BaPdSi2 in R-3m
functional: GGA-PBEsol
E_form: -0.65 eV atom⁻¹

Cl6 Ge1 Na2 Pb1 in R3
functional: GGA-PBEsol
θD from elastic constants: 151.6 K

Br1 Cl1 H2 O2 Pb1 Sr1 in Cm
functional: rMS-RPBEl
E_form: -1.46 eV atom⁻¹

antiperovskite Sc3InC in Pm-3m
functional: GGA-PBEsol
max. Γ phonon freq. (computed cell): 536.7 1/cm
Voigt-Reuss-Hill Poisson ratio ν_VRH: 0.173
vL (polycrystal): 6.844 km s⁻¹
vt (polycrystal): 4.304 km s⁻¹
θD from elastic constants: 535.9 K

GeSiC2 in P-4m2
functional: DD-r²SCANH
calculated minimum direct band gap: 2.911 eV

Mn1 Nb3 in Cmmm
functional: GGA-PBEsol
compression modulus: 198 GPa

Au1 Cu1 Rb2 Te2 in C2/m
functional: rev-vdW-DF2
E_form: -0.62 eV atom⁻¹

cadmium(II) selenide in R-3m
functional: r²SCAN+rVV10
D_calc: 5.331 g/cm³
average nearest-neighbor distance: 2.560 Å
unit-cell edge length a: 4.350 Å
length of lattice vector c: 21.83 Å
average Cd-site bond length (3 nearest neighbors): 2.560 Å
experiment: CdSe (cadmoselite, wurtzite type, P63mc): density 5.66 g/cm³ (X-ray density)

lutetium disilicate in Fd-3m
functional: optB88-vdW
electron effective mass: 1.20 m₀

O4 Pb1 Zr1 in I41/a
functional: GGA-PBEsol
E_form: -2.16 eV atom⁻¹

SrCuO2 in Cmcm, at 5 GPa
functional: r²SCAN
remark: without LO-TO splitting
maximum zone-center phonon frequency (no LO-TO splitting): 594 1/cm
experiment: SrCuO2 (Cmcm) at ambient pressure: highest zone-centre phonon 580 cm⁻¹ (single crystal, polarized far-infrared reflectivity fit)

S1 Sr2 Te1 in P4/mmm
functional: WC
volume: 31.8 Å^3/atom

Cd3 Mg2 S5 in R3m, pressurized to 0.5 GPa
functional: GGA-PBEsol
lowest optical phonon frequency at Γ (imaginary shown as negative): 29.73 1/cm
direction-averaged optical dielectric constant: 5.320
n_avg (long-wavelength limit, mean over directions): 2.307
birefringence Δn (ne − no): -0.025

Cu2 Hg1 Se2 Sn1 Te2 in Fmm2, ε_[010] = +1%, uniaxial
functional: r²SCAN
lowest optical phonon frequency at Γ (imaginary shown as negative): 30.86 1/cm

calcium molybdenum oxide in P2/c
functional: PET-OMat-S (machine-learned potential)
volume: 13.4 Å^3/atom
experiment: CaMoO4 (I41/a): volume 12.98 Å³/atom (diffraction)

ZnTlAlS4 in I-4
functional: GGA-PBEsol
remark: doubtful
static relative permittivity: 11.4

Hf2PtAl3 in Cmmm
functional: LDA
calculated band-gap energy: 0.00 eV

Cu3 Ni2 Zr1 in P6/mmm
functional: HSE06
calculated band-gap energy: 0.00 eV

MgYCu2 in Fm-3m
functional: HISS
elastic tensor component C44: 11.52 GPa
Voigt-Reuss-Hill Poisson ratio ν_VRH: 0.399
vL (polycrystal): 4.048 km s⁻¹
vt (polycrystal): 1.660 km s⁻¹
θD from elastic constants: 210.7 K

Ge1 Si1 in R-3m, (11-20) plane strained biaxially by +3%, remaining dimensions unchanged
functional: HLE16
calculated band-gap energy: 0.43 eV
experiment: Si0.5Ge0.5 (alloy, amorphous): optical gap 1.43 eV (film, hydrogenated a-Si,Ge:H, about 50 at.% Ge, magnetron sputtered, Tauc plot)

S2 Se2 Sn1 V1 in Pm, pressurized to 6 GPa
functional: HSE06+D3(BJ)
net magnetization: 0.21 μ_B/atom

N1 Ti1 V1 in P4/nmm
functional: SCAN
E_form: -1.38 eV atom⁻¹

Cl6 Ni1 Pt1 in R-3
functional: TASK
net magnetization: 0.25 μ_B/atom

Mg3ZnO4 in Cmmm
functional: mBJ
calculated band-gap energy: 5.31 eV